## triclinic NiCoFe10 (space group P-1)
HSE06 results
calculated band gap: 0.00 eV

## Y6ScGaN8 (space group P2/m)
revTPSS results
calculated band gap: 0.31 eV

## tetragonal Bi2Lu2Cs2S (space group I4/mmm), +2.4% uniaxial strain along [100], other dimensions held
HSE06 results
calculated band gap: 0.00 eV

## layered perovskite strontium orthotitanate
GW (G0W0 from PBEsol) results
calculated band gap: 3.93 eV
measured: band gap 3.5 eV (powder, UV-Vis against BaSO4)

## rhombohedral GdOH (space group R-3m)
HSE06 results
calculated band gap: 3.63 eV

## ZrCo5NiGe6 (space group Cmm2), +2% biaxial strain in the (010) plane, other dimensions held
r2SCAN results
calculated band gap: 0.00 eV

## tetragonal GaHg2NaS4 (space group I-42m), +2.25% biaxial strain in the (001) plane
PBEsol results
calculated band gap: 0.61 eV

## monoclinic Hg2MgTe3 (space group Cc)
HSE06 results
calculated band gap: 1.01 eV

## Nb2Ni (space group Cmmm), Amm2 order
HSE06 results
calculated band gap: 0.00 eV

## hexagonal VW3Se8 (space group P-6m2), -0.8% biaxial strain in the (10-10) plane
PBEsol+DMFT results
calculated band gap: 0.00 eV

## monoclinic Sn4SbAs2 (space group C2)
PBEsol results
calculated band gap: 0.00 eV

## orthorhombic GeSeTe (space group Immm), at 1.5 GPa
HSE06+D3(BJ) results
calculated band gap: 0.00 eV

## monoclinic H3PO4 (phosphoric acid) (space group Cm), at 1 GPa
DD-RSH-CAM results
calculated band gap: 11.00 eV

## rhombohedral Sn2GeS6 (space group R-3)
PBE0 results
calculated band gap: 2.83 eV

## trigonal ordered In0.5Ga0.5As (space group P3m1)
HSE06 results
calculated band gap: 0.41 eV
measured: In0.5Ga0.5As (alloy, F-43m): band gap 0.81 eV

## trigonal LiGeBiS3 (space group P3m1)
GAM results
calculated band gap: 1.68 eV

## monoclinic ordered Cd0.25Zn0.75S0.75Se0.25 (space group Cm)
HSE06 results
calculated band gap: 2.64 eV

## SnGe4S3Te2 (space group R3m)
HSE06 results
calculated band gap: 0.63 eV

## tetragonal ZnTl2F4 (space group I4/mmm), +1% biaxial strain in the (001) plane
GLLB-SC results
calculated band gap: 6.54 eV

## orthorhombic In2B2NAs3 (space group Amm2)
HSE06 results
remark: doubtful: it relaxed to a cell whose proportions differ from the given one's by over 8%
calculated band gap: 0.00 eV

## φ-In2Ag, +1% uniaxial strain along [110]
r²SCAN+D3(BJ)-ATM+SOC results
calculated band gap: 0.00 eV
measured: unstrained In2Ag (C16, I4/mcm): band gap 0 eV (a metal, no gap)

## orthorhombic InB3N2Sb2 (space group Pmm2), on the lattice of InB3N2As2
LDA results
calculated band gap: 0.00 eV

## cubic InPt4Ce (space group F-43m), +2% biaxial strain in the (001) plane, other dimensions held
PBEsol results
calculated band gap: 0.00 eV
measured: unstrained InPt4Ce (cubic, F-43m): band gap 0 eV (a metal, no gap)

## hexagonal Sn2AuNi3 (space group P6/mmm), P6/mmm order with 33% unlike pairs
PBEsol results
calculated band gap: 0.00 eV